Computed values

Ru (Fm-3m), (111) surface, 6.5 Å film / WC+SOC / density of states within about 0.2 eV of the Fermi energy 0.957 states/eV per atom
rhombohedral iron sesquioxide (Fe2O3) (R-3c, rhombohedral), (0001)-oriented surface, 6.6 Å slab / DFT (PBE) / density of states within about 0.2 eV of the Fermi energy 0.786 states/eV per atom / spin polarization around the Fermi energy -96.44 % / highest spin magnetic moment among all atomic sites 3.492 Bohr magnetons
orthorhombic molybdenum digermanide (MoGe2) (Pnma, orthorhombic), (100)-oriented surface, 6.3 Å slab / DFT (PBE) / density of states within about 0.2 eV of the Fermi energy 0.623 states/eV per atom
trigonal WMoSi2 (10-10) surface (P-3m1, trigonal), 8.1 Å slab / DFT (PBEsol) / density of states within about 0.2 eV of the Fermi energy 0.656 states/eV per atom
tetragonal strontium diazenide (SrN2) (I4/mmm, tetragonal), (110)-oriented surface, 13.6 Å slab / DFT (PBE) / density of states within about 0.2 eV of the Fermi energy 0.570 states/eV per atom
In, (110) film, about 13 Å thick / DFT (PBEsol) / density of states within about 0.2 eV of the Fermi energy 0.566 states/eV per atom
TiCoCuAl (P4mm), (110) surface, 4.0 Å film / DFT (PBEsol) / density of states within about 0.2 eV of the Fermi energy 0.853 states/eV per atom
CsCl-type iron monoaluminide / optB86b-vdW / density of states within about 0.2 eV of the Fermi energy 1.128 states/eV per atom / mean magnitude of the group velocity on the Fermi surface 3.055 10⁵ m/s / spin polarization around the Fermi energy -73.72 % / highest spin magnetic moment among all atomic sites 0.739 Bohr magnetons [expt.: ordered moment 0 μB (for Fe)]
tetragonal lithium iron arsenide (LiFeAs) (P4/nmm, tetragonal), (100)-oriented surface, 5.7 Å slab / revPBE / density of states within about 0.2 eV of the Fermi energy 0.849 states/eV per atom / spin polarization around the Fermi energy -29.94 % / highest spin magnetic moment among all atomic sites 2.091 Bohr magnetons
HfZr (P-6m2) / WC / density of states within about 0.2 eV of the Fermi energy 0.911 states/eV per atom / mean magnitude of the group velocity on the Fermi surface 3.034 10⁵ m/s
rock-salt ZrN (Fm-3m) / rSCAN / density of states within about 0.2 eV of the Fermi energy 0.327 states/eV per atom / mean magnitude of the group velocity on the Fermi surface 10.39 10⁵ m/s
tetragonal Fe3MnPtNi (110) surface (P4mm, tetragonal), 5.4 Å slab / DFT (LDA) / density of states within about 0.2 eV of the Fermi energy 1.322 states/eV per atom / spin polarization around the Fermi energy -38.24 % / highest spin magnetic moment among all atomic sites 3.724 Bohr magnetons
hexagonal Mg3Au (0001) surface (P6_3/mmc, hexagonal), 8.6 Å slab / LDA+SOC / density of states within about 0.2 eV of the Fermi energy 0.401 states/eV per atom
fluorite-type CoSi2 (Fm-3m) / DFT (PBEsol) / density of states within about 0.2 eV of the Fermi energy 0.333 states/eV per atom / mean magnitude of the group velocity on the Fermi surface 7.590 10⁵ m/s
Ag4Al (R-3m), (10-11) surface, 7.5 Å film / DFT (r2SCAN) / density of states within about 0.2 eV of the Fermi energy 0.232 states/eV per atom
monoclinic Ni2Cu5 (C2/m, monoclinic) / DFT (PBE) / density of states within about 0.2 eV of the Fermi energy 0.589 states/eV per atom
WVS4 (C2/m), sheet, 2 layers / optB88-vdW / density of states within about 0.2 eV of the Fermi energy 0.504 states/eV per atom
orthorhombic HfCoIrSi2 (110) surface (Cmme, orthorhombic), 9.5 Å slab / DFT (r2SCAN) / density of states within about 0.2 eV of the Fermi energy 0.448 states/eV per atom / spin polarization around the Fermi energy -7.77 % / highest spin magnetic moment among all atomic sites 0.825 Bohr magnetons
FeCoTe2 (Imm2), (100) surface, 3.9 Å film / RPBE (remark: doubtful) / density of states within about 0.2 eV of the Fermi energy 0.968 states/eV per atom / spin polarization around the Fermi energy -10.35 % / highest spin magnetic moment among all atomic sites 2.434 Bohr magnetons
Hf2VCN2 (Imm2) / r2SCAN+rVV10 (remark: not the ground state; doubtful) / density of states within about 0.2 eV of the Fermi energy 0.472 states/eV per atom
TaN, (11-20) film, about 10 Å thick, with W for the outermost Ta / DFT (r2SCAN) / density of states within about 0.2 eV of the Fermi energy 0.398 states/eV per atom
tetragonal germanium arsenide / DFT (PBE) / density of states within about 0.2 eV of the Fermi energy 0.273 states/eV per atom / mean magnitude of the group velocity on the Fermi surface 12.91 10⁵ m/s
orthorhombic Ag2CuSn (100) surface (Pmmn, orthorhombic), 9.4 Å slab / DFT (PBE) / density of states within about 0.2 eV of the Fermi energy 0.297 states/eV per atom
rhombohedral PtTe (R-3m, rhombohedral), two-dimensional (2D) nanosheet, 2-layer stack / PBE+D3(BJ) / density of states within about 0.2 eV of the Fermi energy 0.467 states/eV per atom